Simulation summary

According to r2SCAN+rVV10, C14H16O4S (P-1) has a number of electrons in occupied 2p states per C atom of 2.7, a mean energy of the filled carbon 2p states measured from the valence band edge of -5.28 eV, a number of electrons in occupied 1s states per H atom of 0.7, a mean energy of the filled hydrogen 1s states measured from the valence band edge of -5.26 eV, a number of electrons in occupied 2p states per O atom of 4.4 and a mean energy of the filled oxygen 2p states measured from the valence band edge of -4.66 eV.
At the DFT (r2SCAN) level, AlTa7N8 (aluminum tantalum nitride) (Fm-3m) shows an interband contribution to ε_2 at 3 eV of 5.6 and an interband contribution to ε_2 at 5 eV of 3.8.
According to r2SCAN+rVV10, AgBaSeTe2Y (C2/m) has a number of electrons in occupied 4d states per Ag atom of 9.8, a mean energy of the filled silver 4d states measured from the valence band edge of -4.40 eV, a number of electrons in occupied 5p states per Ba atom of 6.0, a mean energy of the filled barium 5p states measured from the valence band edge of -13.52 eV, a number of electrons in occupied 4d states per Y atom of 1.9 and a number of electrons in occupied 5s states per Te atom of 1.8.
According to DFT (r2SCAN), the La-Sn-Bi compound La6SnBi (P4/mmm) has a number of electrons in occupied 5p states per Sn atom of 2.9, a Sn 5p-band center vs. E_F (occupied states) of -1.81 eV, a number of electrons in occupied 6s states per Bi atom of 1.6, a Bi 6s-band center vs. E_F (occupied states) of -11.02 eV, a number of electrons in occupied 6p states per Bi atom of 3.5 and a Bi 6p-band center vs. E_F (occupied states) of -2.73 eV.
According to DFT (r2SCAN), BiScWO6 (bismuth scandium tungsten oxide) (P-31c) has a number of electrons in occupied 5d states per W atom of 3.0, a mean energy of the filled tungsten 5d states measured from the valence band edge of -5.33 eV, a number of electrons in occupied 2p states per O atom of 4.9 and a mean energy of the filled oxygen 2p states measured from the valence band edge of -3.40 eV.
At the DFT (r2SCAN) level, the In-Ga-Sn compound In3Ga2Sn2 (C2/m) shows a mass per unit volume of 6.86 g/cm3.
According to DFT (r2SCAN), the Mg-Ir-Pt-Sn compound Mg4IrPtSn2 (P-6m2) has a σ_abs/V for a small spherical nanoparticle in water at λ = 400–700 nm of 15 μm²/μm³ and a σ_abs/V for a small spherical nanoparticle in water at λ = 700–1350 nm of 5.7 μm²/μm³.
According to DFT (r2SCAN), the Ba-Sc-Pt-Ga compound Ba2ScPt4Ga3 (P-4m2) (remark: metallic, and in good metals electrons carry most of the heat) has a bulk-to-shear modulus ratio of 4.39, a longitudinal elastic wave velocity (v_l) of 3.29 km/s, a transverse elastic wave velocity v_t of 1.37 km/s, a mean sound velocity v_m of 1.55 km/s, a T_D of 166 K and a minimum lattice thermal conductivity of 0.43 W/(m K).
In the lab, CrCl3 (C2/m) shows an optical gap of 3.1 eV (monoclinic layered, optical transmission). At the GW (G0W0 from r2SCAN) level, chromium(III) chloride (C2/m) shows a computed VBM–CBM gap of 4.11 eV.
According to DFT (r2SCAN), TaCoAs (tantalum cobalt arsenide) (P-62m) has an unscreened Drude plasma frequency ħω_p of 2.38 eV, a smallest principal value of unscreened ħω_p of 2.16 eV, a lowest bulk plasmon energy of 22.35 eV, a total solar absorptance of an opaque surface of 46 %, a daylight transmission at 10 nm thickness of 21 % and a width of the energy range where the principal components of Re ε differ in sign of 0.00 eV.
According to r2SCAN+rVV10 shifted to the HSE06 gap, Ba2N2Se (C2/c) has a computed absorption onset relative to the band gap of 0.16 eV, an E_onset (direct absorption, α = 10/μm) of 1.70 eV and an ideal solar conversion efficiency of a 0.5 micron thick PV cell without phonon-assisted absorption of 27.5 %.
At the r2SCAN+rVV10 level, ZrTiTe3 (zirconium titanium telluride) (P2_1/m) shows a B_0 of 49 GPa.
At the r2SCAN+U level, Sr4Ti4O11 (strontium titanium oxide) (Pmm2) shows a number of electrons in occupied 3d states per Ti atom of 2.1, a Ti 3d-band center vs. E_F (occupied states) of -5.57 eV, a number of electrons in occupied 2p states per O atom of 5.1 and an O 2p-band center vs. E_F (occupied states) of -5.28 eV.
At the r2SCAN+rVV10 level, Br9Rb3Sb2 (P-3m1) shows a formation energy from the elements of -1.27 eV atom⁻¹.
At the r2SCAN+rVV10 level, CdCl2Cs2F2 (I4/mmm) shows an E_above_hull of 13 meV/atom, a cohesion energy of 3.46 eV atom⁻¹ and a mass per unit volume of 4.50 g/cm3.
At the r2SCAN+rVV10 level, K2PrErS4 (P2/m) shows an a-axis hole mass m_h,a of 0.65 mₑ, a hole mass along the b-axis of 0.66 mₑ and a hole effective mass m_h* normal to the (001) plane of 3.3 mₑ.
At the r2SCAN+rVV10 level, C11H19NO8 (P21) shows an electron effective mass along the a axis of 30 mₑ.
According to r2SCAN+rVV10, C6H4MoN6O8Zn2 (I-42m) has a number of electrons in occupied 2p states per O atom of 4.6, a mean energy of the filled oxygen 2p states measured from the valence band edge of -2.65 eV, a number of electrons in occupied 2p states per N atom of 3.2, a mean energy of the filled nitrogen 2p states measured from the valence band edge of -5.24 eV, a number of electrons in occupied 1s states per H atom of 0.7 and a mean energy of the filled hydrogen 1s states measured from the valence band edge of -6.27 eV.
According to DFT (r2SCAN), the Ba-Pd-Cu compound Ba2Pd2Cu (C2/c) has a volume of 25.5 Å³ per atom.
According to DFT (r2SCAN), the La-Ni-Rh compound La7NiRh4 (Cm) has a La 5d projected DOS at the Fermi level (states/eV per La atom) of 0.73, a La 4f projected DOS at the Fermi level (states/eV per La atom) of 0.069, a Ni 3d projected DOS at the Fermi level (states/eV per Ni atom) of 0.12 and a Rh 4d projected DOS at the Fermi level (states/eV per Rh atom) of 0.14.
At the DFT (r2SCAN) level, Remeika phase Co4Sm3Sn13 shows a DOS(E_F) of 0.36 per eV per atom.
At the r2SCAN+rVV10 shifted to the HSE06 gap level, F5N2Nb (Imm2) shows a long-wavelength refractive index of 1.52, a high-frequency dielectric constant of 2.30, a refractive index n (λ = 589 nm) of 1.53, a long-wavelength birefringence of 0.165, a double refraction for 589 nm light of 0.174 and an Abbe number (ν_d) of 54.
According to DFT (r2SCAN), RbLa9Ir4O24 (rubidium lanthanum iridium oxide) (I4/m) has an average Rb Bader charge of 0.86 e, an average La Bader charge of 2.17 e, an average Ir Bader charge of 1.96 e and an average O Bader charge of -1.18 e.
According to DFT (r2SCAN), the Sc-Co-Cu compound Sc2Co3Cu (R-3m) has a formation energy from the elements of -0.27 eV atom⁻¹.